First-principles data

Task: estimate the DD-r2SCANH result for carbon dioxide (CO<sub>2</sub>) in P4<sub>2</sub>/mnm.
Answer: computed band gap 11.94 eV

Task: estimate the SOGGA11-X result for Cu2 P2 Si1 in I-42d.
Answer: computed band gap 0.41 eV

Q: What does r2SCAN+rVV10 give for Ba1 Bi2 Li4 in R-3m?
A: The hole mass (harmonic mean over directions) is 0.244 m_e.

Q: What does SCAN give for Al4 V1 in Im-3m (remark: doubtful)?
A: The density of states within about 0.2 eV of the Fermi level is 0.582 states/eV per atom.

Q: What does GGA-PBEsol give for Rh1 Sn2 in Cmce (+2% isotropic strain within the (010) plane)?
A: The volume is 20.7 Å³ per atom.
As measured, unstrained Rh1 Sn2 (I4/mcm) has a volume of 19.25 Å³/atom (diffraction).

Q: What does GGA-PBEsol give for Cu2 O3 S1 in P2<sub>1</sub>/c?
A: The volume is 11.2 Å³ per atom.

Task: estimate the HSE result for CsCl-type cobalt monosilicide (alternating spin-up and spin-down (110) planes).
Answer: net moment 0.00 μB per atom

Q: What does SCAN+rVV10 give for magnesium metagermanate (MgGeO<sub>3</sub>) in P2<sub>1</sub>/m?
A: The mean electron mass is 0.38 electron masses.

Task: estimate the GGA-PBEsol result for Zr3PtPdNiAl3 in P-62m.
Answer: volume 16.8 Å³ per atom

Q: What does r2SCAN+D4 give for Ba1 In2 O4 in R-3m (fixed BaBi<sub>2</sub>O<sub>4</sub> cell)?
A: The mean electron mass is 0.36 electron masses.

Task: estimate the r2SCAN0 result for F7 K3 Mg2 in I4/mmm (-2% isotropic strain within the (001) plane).
Answer: computed band gap 10.46 eV

Task: estimate the GGA-PBEsol result for Hf5 N4 in I4/m (-2.4% isotropic strain within the (110) plane) (remark: doubtful: the k-mesh, or the interpolation on it, may be too coarse).
Answer: density of states within about 0.2 eV of the Fermi level 0.420 states/eV per atom

Q: What does HISS give for Cl6 Ge1 Mn2 in C2/m?
A: The hole mass (harmonic mean over directions) is 1.507 m_e and the largest spin moment on one atom is 4.645 μB.

Task: estimate the r²SCAN result for La438 (La<sub>4</sub>Ni<sub>3</sub>O<sub>8</sub>) in I4/mmm (pressure: 8 GPa).
Answer: lattice constant a 3.882 Å, lattice constant c 25.68 Å, density 7.378 g/cm³, mean distance to the nearest neighbour 2.116 Å, shortest distance from Ni to its first shell of neighbours 1.941 Å and longest distance from Ni to its first shell of neighbours 1.942 Å
As measured, La4Ni3O8 (I4/mmm) at ambient pressure has a = 3.971, c = 26.106 Å (diffraction).

Q: What does PBE0 give for MgSiSbAs in I212121?
A: The computed band gap is 1.87 eV.

Task: estimate the r2SCAN-L result for CuBi2S3F in P21/m (+2% uniaxial strain along [010], other dimensions held) (remark: doubtful: the gap is so narrow that the bands may be crossed or inverted).
Answer: computed band gap 0.14 eV